Experimentally, unstrained CsAu (CsCl type, Pm-3m) has a density of 7.065 g/cm³. Within PBE, CsCl-type cesium auride ([110] axis strained uniaxially by +2%) is found to have a density of 6.488 g/cm³, an average nearest-neighbour interatomic distance of 3.767 Å, a smallest first-neighbour distance of cesium of 3.767 Å, a longest Cs–neighbour distance in the first coordination sphere of 3.832 Å and a ⟨ε⊥⟩ of -0.462 %.
Within revPBE, orthorhombic Al2F8KTl (Cmmm) (-1% equibiaxial strain in (001)) is found to have an electron band mass of 0.75 mₑ.
Within PBE, orthorhombic CoSiW (Pnma) (fixed WPdSi cell) is found to have a density of electronic states g(E) within roughly 0.4 eV on either side of the Fermi level of 0.762 states/eV per atom.
As measured, AlP (F-43m) has an electronic permittivity of 7.5 (sphalerite, derived from refractive index measurements) and a refractive index of 3.03 (near band-gap wavelength). Within PBEsol, zinc-blende AlP (F-43m) is found to have a mean high-frequency relative permittivity of 8.300, a direction-averaged n(0) of 2.881 and a signed birefringence (nε − nω) of 0.000.
Measurements on unstrained BaTiO3 (P4mm) find a highest zone-centre phonon of 515 cm⁻¹ (single crystal, Raman). Within rigid-ion Morse (force field), tetragonal BTO (+2% equibiaxial strain in (001)) (remark: doubtful; without LO-TO splitting) is found to have an ω_max(Γ) of 645 1/cm.
orthorhombic FeMnNaO4 (Imma) was studied in PBE+U, where its a equals 6.016 Å, its b-axis length equals 6.173 Å and its c equals 8.743 Å.
monoclinic LaO7Si2Y (C2) was studied in HSEsol, where its calculated bandgap equals 6.38 eV.
hexagonal BInN2 (P-6m2) was studied in vdW-DF-C09 (remark: doubtful: it relaxed to a cell whose proportions differ from the given one's by over 8%), where its single-crystal elastic constant C11 equals -1143 GPa, its single-crystal elastic constant C12 equals 1706 GPa, its single-crystal elastic constant C13 equals 93.63 GPa, its single-crystal elastic constant C33 equals 65.75 GPa and its single-crystal elastic constant C44 equals 53.80 GPa.
Within HSE06@PBE, a nanosheet of WTe2 (tungsten telluride) is found to have a conduction band minimum below the vacuum level of 3.28 eV.
monoclinic C2HfTa (P2/m) was studied in LDA, where its density of electronic states g(E) within roughly 0.4 eV on either side of the Fermi level equals 0.249 states/eV per atom.
Experimentally, GaN (P63mc) has an electron mass of 0.22 m_e (300 K, experimental literature value). Within rev-vdW-DF2, hexagonal GaN (gallium(III) nitride) (P6_3/mmc) is found to have an electron band mass of 0.20 mₑ.
hexagonal Cu2NiSe3 (P-6m2) was studied in AM05, where its calculated bandgap equals 0.00 eV.
Experimentally, Li2O (Fm-3m) has a volume of 8.26 Å³/atom (diffraction). Within LDA, cubic Li2O (lithia) (Pn-3m) is found to have a V/N of 11.7 Å3/atom.
Within PET-MAD-S 1.6 (machine-learned potential), rhombohedral MgPbSSe (R3m) is found to have a formation energy of -1.09 eV per atom.
Within PBEsol, orthorhombic ordered Mg0.25Zn0.75O (Pmm2) (at 10 GPa) is found to have an electron band mass of 0.21 mₑ.
In the lab, unstrained Ga2O3 (β, C2/m) shows a smallest direct gap of 4.9 eV (ARPES). beta-Ga2O3 (C2/m) (+3% biaxial strain in the (001) plane) was studied in GLLB-SC, where its calculated Eg (direct) equals 3.939 eV.
A nanosheet of InSb3Se3Te3 was studied in HSE06@PBE, where its calculated bandgap equals 0.85 eV.
Within PBEsol, tetragonal SbSeTh (P4/nmm) (fixed ThSbTe cell) is found to have a density of electronic states g(E) within roughly 0.2 eV on either side of the Fermi level of 0.501 states/eV per atom, a G_VRH of 28.25 GPa, a Young's modulus (Voigt–Reuss–Hill average) of 71.79 GPa, a single-crystal elastic constant C11 of 81.28 GPa, a single-crystal elastic constant C12 of 45.24 GPa and a single-crystal elastic constant C13 of 29.38 GPa.
Within PBEsol, tetragonal ordered Ta0.5Nb0.5Al3 (P4/mmm) is found to have an a of 3.823 Å, a c of 8.531 Å, a density of 5.803 g/cm³ and an average nearest-neighbour interatomic distance of 2.703 Å.
As measured, unstrained SiC (alpha, wurtzite, P63mc) has an electron mass of 0.6 m_e (300 K). 24R-silicon carbide (under uniaxial strain of +1.5% in the [11-20] direction, other dimensions fixed) was studied in GFN1-xTB (tight binding), where its electron band mass equals 0.59 mₑ.
Within LDA, hexagonal Au3Sn (P-6m2) is found to have a frequency of the lowest Γ-point optical mode (negative values denote imaginary frequencies) of 30.85 1/cm.
CdZn4SSe4 (Imm2) was studied in PBE0@PBE, where its calculated Eg (direct) equals 2.889 eV.
Within PBE, trigonal ordered AlAs0.5Sb0.5 (P3m1) ([1-100] axis strained uniaxially by +1.5%) is found to have an a of 4.262 Å, a c of 6.938 Å, a density of 3.852 g/cm³, an average nearest-neighbour interatomic distance of 2.548 Å, a smallest first-neighbour distance of aluminum of 2.498 Å and a longest Al–neighbour distance in the first coordination sphere of 2.697 Å.
Cd7SeSTe5 (Cm) was studied in LDA, where its electron band mass equals 0.05 mₑ.